DFT results

TiPtSi(010) surface (space group Pnma), 7.6 Å thick layer by MACE-MPA-0+D3(BJ) (machine-learned potential) -> specific surface energy 2.93 J m⁻²
Si5C3, freestanding sheet by GGA-PBE (remark: doubtful: the cell and its end members may not have kept one structure) -> mixing energy relative to isostructural C and Si sheets 260.9 meV/atom
In2GaAlP4 (space group Cm) by GGA-PBEsol -> Debye characteristic temperature from elastic data 362.7 K
monoclinic germanium arsenide by r2SCAN+D3(BJ) -> CBM effective mass 0.12 m0 [measured: electron mass = 0.55 m_e (single crystal, heavy holes, 120 K, time-resolved ARPES)]
MgCdZn2O4 (space group I4/mmm) by MACE-MPA-0 (machine-learned potential) -> cell volume per atom 11.0 Å³ per atom
NbPS (space group Immm) by GGA-PBEsol -> electronic DOS in a window of about ±0.2 eV centered on the Fermi energy 0.602 states/eV per atom
ZrHf3O8 (space group Pmmm), neutral point defect V_{O} (site 1 of 4), pure-element reservoirs, 24-atom supercell by PW91 (remark: doubtful: it includes the strain energy of another functional's geometry) -> E_form 6.80 eV
tetragonal silicon disulfide (space group I-42d) by PET-OMat-S (machine-learned potential) -> cell volume per atom 23.3 Å³ per atom [measured: volume = 21.34 Å³/atom (diffraction)]
rock-salt zirconium nitride(001) surface, 11.4 Å thick layer by GGA-PBEsol -> work function φ 2.39 eV [measured: ZrN (Fm-3m): work function = 3.9 eV]
BiSbTe3, point defect Si_{Sb} in a sheet, +0.8% in-plane biaxial strain, 14.3% Si doping by GGA-PBEsol -> IP 4.94 eV
SnGeSi2O8 (space group C2), neutral point defect V_{O} (site 2 of 4), pure-element reservoirs, 24-atom supercell by MACE-MPA-0 (machine-learned potential) -> E_form 3.92 eV
beta-Si3N4 (space group P63/m), C substituting for N (site 2 of 2), 1 in 16 by DFT-LDA -> total magnetic moment per cell 1 μ_B, maximum site-projected spin moment 0.704 μ_B
Ba2BiSbO4Cl2 (space group Amm2) by MACE-MPA-0 (machine-learned potential) -> bulk modulus 35 GPa
zinc-blende boron phosphide(110) surface (space group F-43m), 14.4 Å thick layer by HSE -> electron affinity χ 4.83 eV
In2Ga3AlAsP5 (space group P1) by PBE+D3 -> harmonic mean of the directional hole effective masses 0.184 m0
In2SeS (space group Pmn21), neutral point defect Se_{In} (next to 1 In and 3 S), pure-element reservoirs, 32-atom supercell by PET-OMat-S (machine-learned potential) (remark: doubtful: it relaxed to a cell whose proportions differ from the given one's by over 8%) -> E_form 2.26 eV
MnNiAs(110) surface (space group F-43m), 8.0 Å thick layer by GGA-PBE -> electronic DOS in a window of about ±0.2 eV centered on the Fermi energy 0.408 states/eV per atom, spin polarisation near the Fermi level 62.18 %, maximum site-projected spin moment 3.663 μ_B
Ca2InN (space group P21/m), S substituting for N, 1 in 8 by r²SCAN -> electronic DOS in a window of about ±0.4 eV centered on the Fermi energy 0.220 states/eV per atom
orthorhombic zinc silicon nitride by GGA-PBE -> cell volume per atom 10.5 Å³ per atom
In5AlP6 (space group P-4m2), neutral point defect V_{P} (site 2 of 3), supercell size: 24 atoms by GGA-PBE (remark: doubtful: the moment doesn't fit the electron count, so bands are partly filled on this k-mesh) -> total magnetic moment per cell 0.846 μ_B, maximum site-projected spin moment 0.132 μ_B
PtNiSi(110) surface (space group F-43m), 7.7 Å thick layer by GGA-PBEsol -> avg. NN distance r_NN 2.341 Å, film thickness t from the outermost nuclear positions 5.922 Å, closest atom–atom distance 2.317 Å
vanadium dioxide(R), (001) surface plane, 8.2 Å thick layer by PW91 -> electronic DOS in a window of about ±0.2 eV centered on the Fermi energy 0.496 states/eV per atom
η-AuSn4 (space group Ccce), (001) surface, 13.1 Å film by optB88-vdW (remark: doubtful: it includes the strain energy of another functional's geometry) -> specific surface energy 0.61 J m⁻²
Li2PbIn (space group P4/mmm), neutral point defect V_{Pb}, supercell size: 32 atoms by GGA-PBE -> average nearest-neighbor outward relaxation at the defect site -0.068 Å, largest host-atom relaxation distance 0.095 Å